Simulation summary

1. Zr3PtNi2Zn3 in P-62m: PBEsol volume per atom 16 Å³/atom
2. CrB-type niobium monoboride: r2SCAN+SOC volume per atom 11 Å³/atom; vs expt.: volume 11.39 Å³/atom (diffraction)
3. tetragonal Ag1 Au1 In1 Sn1 in I-4m2, #119: AM05 volume per atom 20 Å³/atom
4. Si2SnGe in Cc, -1% uniaxial strain along [001]: LDA volume per atom 23 Å³/atom
5. rhombohedral ordered Sn0.4Si0.1Ge0.5 in R3m, #160, at a pressure of 2 GPa: HSE06 volume per atom 26 Å³/atom
6. cubic Au1 Li1 Tl1 Y1 in F-43m, #216: r2SCAN volume per atom 20 Å³/atom
7. cubic Au2 Cd1 Ti1 in Fm-3m, #225: r2SCAN volume per atom 18 Å³/atom
8. monoclinic Ge5 S2 Sn1 Te4 in Cm, #8, +1% [100] uniaxial strain: PET-MAD-S 1.6 (machine-learned potential) volume per atom 27 Å³/atom
9. Sr3CaO4 in Cmmm: rigid-ion Morse (force field) volume per atom 16 Å³/atom
10. Fe2C in I4/mcm: PBEsol volume per atom 8 Å³/atom
11. tetragonal Ag1 Al8 Ti2 in P4/mmm, #123: r2SCAN volume per atom 16 Å³/atom
12. monoclinic ordered In0.25Al0.75Bi in Cm, #8: PBE0+SOC volume per atom 34 Å³/atom
13. monoclinic Cl1 S2 Sb1 Sr1 in C2/m, #12: PET-MAD-S 1.6 (machine-learned potential) volume per atom 29 Å³/atom
14. tetragonal Ga1 Mn1 Zn1 in P4/nmm, #129: HISS (remark: doubtful) volume per atom 17 Å³/atom
15. tetragonal Hf1 Pt2 Si2 in I4/mmm, #139: HISS+SOC volume per atom 16 Å³/atom
16. orthorhombic V5 Zr1 in Cmmm, #65: PET-OMat-S (machine-learned potential) volume per atom 15 Å³/atom